First-principles data

| compound | symmetry | case | method | remark | result | lab value |
|---|---|---|---|---|---|---|
| CuScSnS3 | Cmc21 | - | r²SCAN | - | clamped-ion dielectric permittivity ε(∞) 10.08; min ω_opt(Γ) 24 cm⁻¹; highest Γ-point phonon frequency including LO–TO splitting 337 cm⁻¹ | - |
| IrBa2H5 | No. 107 | - | r2SCAN+rVV10 | - | V/N 16.1 Å3/atom | - |
| Mn2Cs3GeCl9 | No. 194 | - | HSE06 | - | calculated Eg (direct) 4.28 eV | - |
| PdSrAs | No. 194 | - | r²SCAN | - | V/N 23.8 Å3/atom | - |
| LuNaS2 | No. 166 | - | r²SCAN | - | V/N 21.6 Å3/atom | volume 21.49 Å³/atom (293 K, diffraction) |
| SiN | No. 61 | Si-site Al (AlSi) | the study of a defect (r2SCAN, against HSE06's band edges) | - | E_f(defect) at EF = (EV + EC)/2 for the most favorable chemical potentials 0.44 eV | - |
| ReScGe2 | No. 55 | - | r2SCAN, from the Fermi surface | - | mean intraband plasma frequency 1.87 eV | - |
| Sn3Cd2S8 | No. 166 | - | r2SCAN+rVV10 | - | enthalpy of formation -0.53 eV atom⁻¹ | - |
| Li4GeSi | No. 38 | - | r2SCAN, from the Fermi surface | - | mean intraband plasma frequency 5.00 eV | - |
| BaGeSiF | No. 129 | - | r2SCAN+rVV10 | - | mass per unit volume 4.99 g/cm^3; signed distance to the hull of all other phases (positive above) 105 meV atom⁻¹; cohesive energy per atom 4.72 eV atom⁻¹; density of states at the Fermi level 0.16 per eV per atom | - |
| CuGaI4 | I-4 | - | r2SCAN+rVV10 | - | largest squared coupling factor for thickness-extensional (TE) vibration of a plate 0.1 %; maximum longitudinal piezoelectric strain coefficient d 2.0 pC/N; maximum longitudinal piezoelectric stress coefficient e 0.05 C/m²; piezoelectric voltage coefficient g33 along the direction of its maximum 36.0 mV m/N; hydrostatic charge constant (dh) 0.0 pC/N; maximum shear piezoelectric coefficient over all crystal orientations 7.0 pC/N | - |
| L12 Rh3Zr | - | - | linear response in PBEsol | - | λ 0.39 | - |
| LaBN2 | No. 166 | - | r²SCAN | - | mass per unit volume 4.39 g/cm^3; signed distance to the hull of all other phases (positive above) 91 meV atom⁻¹; cohesive energy per atom 6.40 eV atom⁻¹ | - |
| Sn5Rh6B2 | No. 189 | - | r²SCAN | - | V/N 16.2 Å3/atom | volume 15.92 Å³/atom (diffraction) |
| HgCaOCl2 | No. 11 | - | r2SCAN+rVV10 | - | V/N 22.7 Å3/atom | - |
| NiAc3La | No. 221 | - | r²SCAN | - | enthalpy of formation -0.01 eV atom⁻¹ | - |
| half-Heusler LuPtSb | F-43m | - | r²SCAN | - | mass per unit volume 11.93 g/cm^3; signed distance to the hull of all other phases (positive above) -217 meV atom⁻¹; cohesive energy per atom 5.50 eV atom⁻¹ | - |
| ErGaO3 | P63cm | - | r²SCAN | 4f moments left out | net spin moment 0.00 μB per atom | - |
| SrCa2O6 | No. 139 | - | r²SCAN | - | clamped-ion dielectric permittivity ε(∞) 3.18; lowest optical phonon frequency -201 cm⁻¹; highest Γ-point phonon frequency including LO–TO splitting 946 cm⁻¹ | - |
| AuNa2Sb | No. 194 | - | r2SCAN+rVV10 | - | enthalpy of formation -0.47 eV atom⁻¹ | - |
| Al2AuMg | No. 63 | wavelength: 250, thickness: 10 | PBEsol | - | b* -3; CIE 1976 a,b chroma 3; solar absorption efficiency of a flat surface 32 %; luminous transmittance in daylight (10 nm film) 13 %; width of the energy window where the principal components of Re ε differ in sign 0.00 eV; difference in reflectivity between polarization directions at a wavelength of 250 nm 2 points | - |
| BiPbCs | No. 44 | - | scattering in proportion to the density of states in r2SCAN with spin-orbit coupling | - | undoped Seebeck coefficient at 600 K (scattering rate proportional to the DOS) -207 μV K⁻¹; n-type Seebeck coefficient S (n = 10²⁰ cm⁻³, T = 600 K, scattering rate ∝ DOS) -161 μV K⁻¹; S (p = 10²⁰ cm⁻³, T = 600 K, τ⁻¹ ∝ DOS) 201 μV K⁻¹ | - |
| Cs2GeCl6 | No. 225 | - | r2SCAN+rVV10 | - | V/N 29.0 Å3/atom | volume 29.56 Å³/atom (diffraction) |
| InBiSe3 | No. 160 | - | HSE06+D3 | - | enthalpy of formation -0.53 eV atom⁻¹ | - |
| Bi2Ca4Te3I2 | No. 164 | - | optB86b-vdW | - | net spin moment 0.00 μB per atom | - |
| Zn3Li | No. 63 | - | r²SCAN | - | net spin moment 0.00 μB per atom | - |
| AgAsOF4 | No. 82 | - | r2SCAN+rVV10 | - | mass per unit volume 4.95 g/cm^3; signed distance to the hull of all other phases (positive above) 104 meV atom⁻¹; cohesive energy per atom 3.55 eV atom⁻¹ | - |
| ThK2O3 | No. 12 | temperature: 300 | Boltzmann equation in PET-MAD, on a structure that the potential relaxed and DFT didn't | - | proportion of lattice thermal conductivity due to interband phonon tunnelling at 300 K (Boltzmann transport, machine-learned interatomic potential) 25 %; 4ph share of the total scattering rate of heat-carrying phonons at 300 K (phonon BTE with an ML potential) 26 %; MLIP-BTE mean free path Λ50 at 50% thermal conductivity accumulation at 300 K 3.3 nm | - |
| Bi2Sb2Te3 | No. 166 | - | r2SCAN+rVV10 | - | mass per unit volume 7.37 g/cm^3; cohesive energy per atom 2.78 eV atom⁻¹; density of states at the Fermi level 0.022 per eV per atom | - |
| HfCuNaS3 | No. 63 | - | r2SCAN+rVV10 with independent particles and HSE06's gap, where absorption reaches 1 per μm | by direct transitions alone, 0.09 eV above the indirect gap | E(α = 1 μm⁻¹) 1.63 eV | - |
| LaCu2In | Fm-3m | - | r²SCAN | - | enthalpy of formation -0.30 eV atom⁻¹ | - |
| GaRhTi | No. 194 | - | r2SCAN+rVV10 | - | net spin moment 0.00 μB per atom | - |